{"formula": "RbCl", "sg": "Pm-3m", "case": "+1.2% uniaxial strain along [110]", "xc": "r²SCAN", "calculated minimum direct band gap [eV]": 5.843, "observed": "unstrained RbCl (rock salt, Fm-3m): band gap 8.5 eV (mostly low-temperature values)"}
{"formula": "LaLuAl2O6", "sg": "I-42m", "case": "at 6 GPa", "xc": "GGA-PBE", "V/N [Å3/atom]": 10.4}
{"formula": "GeSSe", "case": "two-dimensional crystal", "xc": "r²SCAN", "remark": "without LO-TO splitting", "ω_max(Γ) [1/cm]": 381}
{"formula": "hexagonal WMoS2Se2", "sg": "P-6m2", "case": "ε_biax = +1.2% in the (0001) plane", "xc": "PBE+D3(BJ)", "remark": "without LO-TO splitting", "ω_max(Γ) [1/cm]": 449}
{"formula": "CaCdF4", "sg": "P4/mmm", "xc": "DFT-LDA", "electron effective mass [mₑ]": 0.49}
{"formula": "rhombohedral CuNbO3", "sg": "R3c", "xc": "MACE-MPA-0+D3(BJ) (machine-learned potential)", "V/N [Å3/atom]": 11.4, "observed": "CuNbO3 (C2/m): volume 13.54 Å³/atom (diffraction)"}
{"formula": "Ge2S3Te", "sg": "R-3m", "xc": "GGA-PBE", "V/N [Å3/atom]": 22.7}
{"formula": "KLaRu2O6", "sg": "I-42m", "case": "+0.75% biaxial strain in the (001) plane", "xc": "LAK", "N(E) within ~0.2 eV of E_F [states/eV per atom]": 0.289, "spin polarization P close to the Fermi level [%]": -89.17, "largest on-site spin moment [μ_B]": 1.426}
{"formula": "valentinite (antimony trioxide)", "case": "ε_biax = +4.5% in the (001) plane, all other strains zero", "xc": "GGA-PBE", "calculated minimum direct band gap [eV]": 2.337, "observed": "Sb2O3 (Pccn): optical gap 3.32 eV (taking the transition as direct, at an unstated temperature, by diffuse reflectance, on a powder)"}
{"formula": "Ba2GaTaO6", "sg": "P4/mmm", "case": "+2.4% biaxial strain in the (100) plane, other dimensions held", "xc": "r²SCAN", "minimum optical phonon frequency ω_min at the Γ point (imaginary modes negative) [1/cm]": -125.6}
{"formula": "tetragonal Mg2ZnO3", "sg": "I4/mmm", "xc": "HSE", "calculated minimum direct band gap [eV]": 5.141}
{"formula": "SnSi3C4", "sg": "P-43m", "case": "+0.8% uniaxial strain along [111]", "xc": "MACE-MPA-0 (machine-learned potential)", "strain energy [meV per atom]": 0.835, "uniaxial tensile stress (negative in compression) [GPa]": 2.862}
{"formula": "trigonal GaAlPSb", "sg": "P3m1", "xc": "GGA-PBEsol", "V/N [Å3/atom]": 24.5}
{"formula": "vanadium ditelluride", "case": "two-dimensional crystal", "xc": "GGA-PBEsol", "remark": "doubtful", "net spin moment [Bohr magnetons per atom]": 0.19}
{"formula": "In4PAs2Sb", "sg": "Aem2", "xc": "PET-OMat-S+D3(BJ) (machine-learned potential)", "isotropic shear modulus μ (Hill approximation) [GPa]": 24.36, "VRH Young's modulus [GPa]": 63.11, "Γ-point frequency of the computational cell's topmost phonon branch [1/cm]": 293.7, "energy difference ΔE with respect to the Pmm2 ordered configuration [meV per atom]": 3.577}
{"formula": "rock-salt zirconium monoboride", "xc": "PET-OMat-S (machine-learned potential)", "V/N [Å3/atom]": 14.8}
{"formula": "orthorhombic Ti3VSi4", "sg": "Pmmm", "xc": "GGA-PBEsol", "N(E) within ~0.2 eV of E_F [states/eV per atom]": 0.620}
{"formula": "Co3PdGeSi3", "sg": "Pm", "xc": "GGA-PBEsol", "V/N [Å3/atom]": 12.5}
{"formula": "trigonal SnVS4", "sg": "P-3m1", "xc": "r²SCAN+rVV10", "remark": "doubtful: it includes the strain energy of another functional's geometry", "ΔH_f [eV per atom]": -0.59}
{"formula": "wurtzite aluminum arsenide", "sg": "P63mc", "xc": "HSE", "calculated bandgap [eV]": 2.45, "observed": "AlAs (F-43m): band gap 2.16 eV (298 K)"}
{"formula": "rock-salt NaBr", "sg": "Fm-3m", "case": "+2.4% biaxial strain in the (001) plane, other dimensions held", "xc": "GGA-PBE", "strain energy [meV per atom]": 3.308, "mean in-plane stress (negative in compression) [GPa]": 1.009}
{"formula": "orthorhombic BaPbTi2O6", "sg": "Amm2", "case": "ε_biax = -1.5% in the (001) plane", "xc": "GGA-PBEsol", "calculated bandgap [eV]": 2.18}
{"formula": "B2 nickel monoaluminide", "xc": "MACE-MPA-0 (machine-learned potential)", "V/N [Å3/atom]": 12.0, "observed": "volume 11.96 Å³/atom (diffraction)"}
{"formula": "YAu2Tl", "sg": "Fm-3m", "case": "at 1.5 GPa", "xc": "PET-OMat-S (machine-learned potential)", "V/N [Å3/atom]": 21.9}